Experimentally, Cu8GeS6 (Pmn21) has a volume of 16.14 Å³/atom (diffraction). At the HSEsol level, low-temperature argyrodite Cu8GeS6 shows an atomic volume of 15.9 Å^3/atom. At the DD-r²SCANH with spin-orbit coupling level, LaYO2(O2) (Cm, no. 8) shows a calculated bandgap energy of 6.55 eV. At the r2SCAN level, ordered Ga0.5Al0.5SiAs (P3m1, no. 156) (temperature: 300) shows a r2SCAN-BTE phonon thermal conductivity at 300 K, maximised over all directions of 52.11 W/m-K, a direction-averaged phonon thermal conductivity of the isotopically pure crystal at 300 K from the Boltzmann transport equation with r2SCAN of 47.25 W/m-K, a four-phonon scattering fraction for heat-carrying modes at 300 K from the Boltzmann transport equation with r2SCAN of 8.9 %, a phonon mean free path at 50% cumulative lattice thermal conductivity at 300 K (BTE, r2SCAN) of 185.5 nm, an aa component of the lattice thermal conductivity tensor at 300 K (BTE with r2SCAN force constants) of 52.11 W/m-K and a lattice thermal conductivity along the b axis at 300 K (BTE, r2SCAN) of 52.11 W/m-K. According to r2SCAN, Sc3ZnAl7Ge (P-1, no. 2) has a line resistivity at 8 nm linewidth and 300 K (square cross-section, r2SCAN) of 27.5 μΩ-cm.